Task: estimate the HSE06 result for MnRh2Pt6 in C2/m (same cell size and shape as MnRh2Ni6).
Answer: density of states within about 0.2 eV of the Fermi energy 0.566 states/eV per atom, spin polarization P close to the Fermi level 23.58 % and maximum atom-resolved spin moment 3.771 μB

Q: What does vdW-DF2 give for Zr3O in R-3c?
A: The volume per atom is 19.1 Å³ per atom.
Measurements on Zr3O (R-3c) find a volume of 17.83 Å³/atom (diffraction).

Q: What does TM give for CaYB2S6 in R-3 (at 0.5 gigapascals)?
A: The density of states within about 0.2 eV of the Fermi energy is 0.714 states/eV per atom.

Q: What does v2-sregTM give for MnB4 (manganese tetraboride) in Immm (biaxial ε∥ = +1.2%, (100) plane)?
A: The density of states within about 0.2 eV of the Fermi energy is 0.119 states/eV per atom, the spin polarization P close to the Fermi level is -18.04 % and the maximum atom-resolved spin moment is 0.620 μB.

Q: What does r2SCAN give for beta1-Cu3Al in Fm-3m (-0.75% biaxial strain in the (110) plane)?
A: The ρ is 7.546 g/cm^3, the mean nearest-neighbor separation is 2.486 Å, the minimum distance from Al to its nearest neighbors is 2.486 Å, the longest Al bond length in the first coordination shell is 2.506 Å and the out-of-plane strain ε⊥ for the (110) orientation is 0.480 %.

Task: estimate the HSE06 result for LiCuAg2Cl4 in Amm2.
Answer: computed energy gap 2.46 eV

Task: estimate the MS2 result for Hf6PtSn in P3.
Answer: density of states within about 0.4 eV of the Fermi energy 0.841 states/eV per atom

Q: What does r2SCAN+SOC give for TiTaFeCo in F-43m?
A: The density of states within about 0.2 eV of the Fermi energy is 0.607 states/eV per atom, the maximum atom-resolved spin moment is 1.449 μB and the largest magnitude of the atomic orbital moment μL is 0.059 μB.

Q: What does r2SCAN+rVV10 give for Nb3Te2 in I4/mmm (under uniaxial strain of +1.5% in the [110] direction)?
A: The computed energy gap is 0.00 eV.

Task: estimate the HSE06 result for HfSn2O6 in P-31m.
Answer: computed energy gap 4.73 eV

Q: What does rVV10 give for Mo2WSnS8 in Amm2?
A: The formation enthalpy is -0.57 eV atom⁻¹.

Q: What does PBEsol give for Hf2Cu2GeSiAs2 in P-4m2?
A: The volume per atom is 15.7 Å³ per atom.